{"compound": "CdZnSeS", "space_group": "No. 160", "method": "r2SCAN+rVV10", "V/N [Å³/atom]": 24}
{"compound": "LaYReRu₃", "space_group": "No. 164", "method": "DFT-PBE", "V/N [Å³/atom]": 19}
{"compound": "Cu₂Be", "space_group": "No. 139", "method": "DFT-PBEsol", "V/N [Å³/atom]": 10}
{"compound": "Mg3W4Mo4B8", "space_group": "I-4m2", "method": "r2SCAN+rVV10", "V/N [Å³/atom]": 12}
{"compound": "VCl3", "space_group": "R-3", "measured": "volume = 22.62 Å³/atom (diffraction)", "method": "r2SCAN+rVV10", "V/N [Å³/atom]": 23}
{"compound": "Li₂BaGe", "space_group": "No. 59", "method": "DFT-PBE", "V/N [Å³/atom]": 25}
{"compound": "Cs₂Zn₈O₉", "space_group": "No. 166", "method": "r2SCAN+rVV10", "V/N [Å³/atom]": 15}
{"compound": "Zr₂Sn₂C", "space_group": "No. 194", "method": "DFT (r2SCAN)", "V/N [Å³/atom]": 20}
{"compound": "TlLaO2", "space_group": "P-3m1", "method": "r2SCAN+rVV10", "V/N [Å³/atom]": 19}
{"compound": "TiMoO₂(PO₄)₂", "space_group": "No. 85", "method": "DFT (r2SCAN)", "V/N [Å³/atom]": 12}
{"compound": "CsBaScGe₂O₇", "space_group": "No. 11", "method": "DFT (r2SCAN)", "V/N [Å³/atom]": 15}
{"compound": "Y₂AsO₂", "space_group": "No. 64", "method": "DFT (r2SCAN)", "V/N [Å³/atom]": 19}
{"compound": "Ni3OsIr4", "space_group": "P-4m2", "method": "DFT (r2SCAN)", "V/N [Å³/atom]": 13}
{"compound": "lutetium monogermanide", "space_group": "No. 63", "method": "DFT-PBE", "V/N [Å³/atom]": 21}
{"compound": "Cu₂Al₂SeS₃", "space_group": "No. 5", "method": "r2SCAN+rVV10", "V/N [Å³/atom]": 19}
{"compound": "YCoSn", "space_group": "No. 62", "method": "DFT (r2SCAN)", "V/N [Å³/atom]": 21}
{"compound": "LiPd2Pb", "space_group": "Fm-3m", "measured": "volume = 16.26 Å³/atom (diffraction)", "method": "DFT (r2SCAN)", "V/N [Å³/atom]": 17}
{"compound": "AuZr₃N₂", "space_group": "No. 129", "method": "DFT (r2SCAN)", "V/N [Å³/atom]": 15}
{"compound": "half-Heusler NbIrGe", "measured": "NbIrGe (Pnma): volume = 15.52 Å³/atom (diffraction)", "method": "DFT (r2SCAN)", "V/N [Å³/atom]": 18}
{"compound": "spinel CdAl2S4", "space_group": "Fd-3m", "measured": "CdAl2S4 (I-4): volume = 22.82 Å³/atom (diffraction)", "method": "r2SCAN+rVV10", "V/N [Å³/atom]": 19}
{"compound": "lithium magnesium borate", "space_group": "No. 15", "method": "DFT (r2SCAN)", "V/N [Å³/atom]": 9}
{"compound": "CaPbCl₆", "space_group": "No. 148", "method": "r2SCAN+rVV10", "V/N [Å³/atom]": 27}
{"compound": "ZnRhF₅", "space_group": "No. 15", "method": "DFT (r2SCAN)", "V/N [Å³/atom]": 12}
{"compound": "BaRh₂", "space_group": "No. 191", "method": "DFT-PBE", "V/N [Å³/atom]": 26}